LaPd₄In₂ intermetallic in I4/mmm by r2SCAN → bulk modulus 117 GPa
ullmannite-type IrSbSe in P213 by r2SCAN+rVV10 → bulk modulus 148 GPa
rhombohedral In₂O₃ by r2SCAN → bulk modulus 176 GPa [experiment: bulk modulus 176 GPa (powder, room-temperature X-ray diffraction in a diamond anvil cell)]
BIBO (BiB₃O₆) by r2SCAN → bulk modulus 52 GPa [experiment: bulk modulus 38 GPa (high-pressure powder XRD)]
Al₂Te₂Se in Imm2 by r2SCAN+rVV10 → bulk modulus 30 GPa
Mg3NiRh2 in Cmmm by PBEsol → bulk modulus 118 GPa
HgZnSi2P4 in I-4 by r2SCAN → bulk modulus 89 GPa
cesium cadmium tin selenide (Cs₂CdSnSe₄) in I4̄2m by r2SCAN+rVV10 → bulk modulus 23 GPa
BiScS2 in R-3m by r2SCAN+rVV10 → bulk modulus 68 GPa
Zr₅As₂Te₄ in R3̄m by r2SCAN+D4 → bulk modulus 54 GPa
copper gallium sulfide (CuGa₅S₈) in P4̄2m by r2SCAN → bulk modulus 53 GPa
Ca₂P₂Se₆ in P2₁/c by r2SCAN → bulk modulus 34 GPa
W3CrB4 in Amm2 by r2SCAN → bulk modulus 322 GPa
copper chromium hafnium selenide (CuCrHfSe₄) in Imma by r2SCAN → bulk modulus 77 GPa
manganese gallium germanide (MnGaGe) in P4/nmm by r2SCAN → bulk modulus 76 GPa
sodium thallium oxide (Na₃TlO₂) in Pnma by r2SCAN → bulk modulus 42 GPa